DFT results

Compound  Symmetry  Case  Functional  Average volume per atom [Å3/atom]  expt.
A-type yttria  P-3m1, no. 164  ε_biax = -2% in the (10-10) plane  DFT (PBEsol)  13.1  unstrained Y2O3 (Ia-3): volume 14.89 Å³/atom (diffraction)
BiCuOTe  P4/nmm, no. 129  ε_biax = -0.5% in the (001) plane  MACE-MPA-0 (machine-learned potential)  19.9  -
VBr₃ (vanadium(III) bromide)  R-3, no. 148  -  DFT (LDA)  24.6  -
In₃PAsSb  Cm, no. 8  -  DFT (PBEsol)  29.0  -
GaBP₂  R3m, no. 160  -  PBE+D3  15.9  -
GaS (gallium(II) sulfide)  F-43m, no. 216  -  r²SCAN+D3(BJ)-ATM  24.4  GaS (P63/mmc): volume 21.57 Å³/atom (diffraction)
CuInO  C2/c, no. 15  at 2.5 GPa  DFT (r2SCAN)  17.2  -
Zn₂CaAs₂  P-3m1, no. 164  -  PET-OMAD-S (machine-learned potential)  20.4  volume 21.03 Å³/atom (diffraction)
cubic STO  -  uniaxial strain ε = -1% along [001]  PET-OMAD-S (machine-learned potential)  11.7  unstrained SrTiO3 (Pm-3m): volume 11.91 Å³/atom (diffraction)
Y3CuAg2Mg3  Amm2  -  DFT (PBEsol)  22.0  -
BiCaLi  F-43m, no. 216  -  DFT (r2SCAN)  31.6  -
alpha-zirconium  -  -  EAM (force field)  23.2  volume 23.28 Å³/atom (diffraction)